Simulation summary

Q: What does DFT (PBEsol) give for SnGe3 [R-3]?
A: The atomic volume is 23.3 Å3/atom.

Q: What does DFT (r2SCAN) give for Zn3Fe3NbZr5 [Cmm2, orthorhombic]?
A: The atomic volume is 17.1 Å3/atom.

Q: What does DFT (r2SCAN) give for MnK2GeF6 [R-3, rhombohedral]?
A: The atomic volume is 15.5 Å3/atom.

Task: estimate the DFT (r2SCAN) result for Cs3BAs2 [C2/c, monoclinic].
Answer: atomic volume 39.7 Å3/atom

Task: estimate the DFT (r2SCAN) result for Ta2NbTi5C6 [Amm2, orthorhombic].
Answer: atomic volume 11.8 Å3/atom

Q: What does DFT (r2SCAN) give for ZrYPSe [R3m, rhombohedral]?
A: The atomic volume is 21.5 Å3/atom.

Experimentally, RbAlO2 (Fd-3m) has a volume of 15.47 Å³/atom (diffraction).
Task: estimate the SevenNet-l3i5 (machine-learned potential) result for RbAlO2 [I-42d].
Answer: atomic volume 16.0 Å3/atom

Q: What does MACE-MPA-0 (machine-learned potential) give for La4As3N [Pm-3m, cubic]?
A: The atomic volume is 27.3 Å3/atom.

Task: estimate the DFT (PBEsol) result for Fe3Pt5Ni2 [P2/m].
Answer: atomic volume 13.2 Å3/atom

Task: estimate the DFT (PBEsol) result for Cd3MgS2Te2 [Cm, monoclinic].
Answer: atomic volume 28.6 Å3/atom

Q: What does DFT-LDA give for Pt6CrV [P4/mmm, tetragonal]?
A: The atomic volume is 14.1 Å3/atom.

Measurements on ZrO2 (P42/nmc) find a volume of 11.13 Å³/atom (diffraction).
Task: estimate the TM result for t-zirconia.
Answer: atomic volume 11.3 Å3/atom

Task: estimate the r²SCAN+rVV10 result for Ni2Ru4VTi [Cmmm, orthorhombic].
Answer: atomic volume 12.7 Å3/atom

Q: What does DFT (PBEsol) give for fergusonite samarium niobate?
A: The atomic volume is 12.6 Å3/atom.

Q: What does PET-MAD-S 1.6 (machine-learned potential) give for SrGeF [R-3m, rhombohedral]?
A: The atomic volume is 20.8 Å3/atom.

Q: What does BEEF-vdW give for Al3Cu3Ni3NbTi2 [Imm2, orthorhombic]?
A: The atomic volume is 13.5 Å3/atom.